At the PBE level, Ag2TaNbO6 (R-3) shows a volume of 12.4 Å³/atom.
According to PBEsol, hafnium zirconium titanium nitride (Hf2ZrTiN4) (Cmmm) has an energy of formation of -1.95 eV/atom.
At the PBE level, the Ce-Cu-Bi compound CeCuBi (F-43m) shows a mean Fermi velocity of 0.915 10⁵ m/s and a largest spin moment on one atom of 0.678 μB.
According to PET-OMAD-S (machine-learned potential), ordered W0.5Mo0.5N (Pmm2) has a bulk modulus of 342 GPa.
Experimentally, TiSi2 (Fddd) has a volume of 14.14 Å³/atom (diffraction). According to PBE, titanium disilicide (Immm) has a volume of 14.2 Å³/atom.
According to r2SCAN, V4GaO8 (F-43m) has a volume of 10.1 Å³/atom.
As measured, unstrained GaN (P63mc) has a highest zone-centre phonon of 692 cm⁻¹ (300 K, inelastic x-ray scattering). According to PBE, gallium nitride (under biaxial strain of +2.4% in the (11-20) plane) (remark: without LO-TO splitting) has a top optical phonon of 617 cm-1.
At the PBEsol level, Ti2CrC2N (I4mm) shows a net moment of 0.21 μB/atom.